* N3Nb2Ta in R32: PBE cell volume per atom 10.9 Å³/atom
* N2VW(11-20) surface in P-6m2, 7.1 Å film: PBE average distance from each atom to its closest neighbor 2.044 Å, vertical distance between the film's topmost and bottommost nuclei 5.476 Å, separation of the closest pair of atoms 1.958 Å
* GaSb3Se4Te2, ultrathin sheet: LDA (remark: doubtful) ionisation energy 5.02 eV
* monoclinic indium monoselenide, ultrathin sheet, 3 layers: PBE0@PBE calculated direct gap E_g,dir 2.770 eV; vs experiment: bulk InSe (layered): smallest direct gap 1.42 eV (optical)
* AlAs3Ga2 in I-4m2, zinc at the gallium position, 1 in 10: PBE+D3 (remark: doubtful: it includes the strain energy of another functional's geometry) substitution energy E_sub 0.75 eV
* ordered NiGe0.5Si0.5 in P21: PBE (remark: doubtful: it includes the strain energy of another functional's geometry) formation energy per atom -0.20 eV per atom
* FeNi3 in I4/mmm: PBEsol N(E) within ~0.4 eV of E_F 0.972 states/eV per atom, spin polarisation of the electronic states near the Fermi level -53.01 %, maximum atom-resolved spin moment 2.752 μ_B; vs experiment: FeNi3 (Pm-3m): ordered moment 2.75 μB (for Fe, neutron diffraction)
* LaO6Sc2Y in Cm: LDA (remark: doubtful: it includes the strain energy of another functional's geometry) formation energy per atom -3.78 eV per atom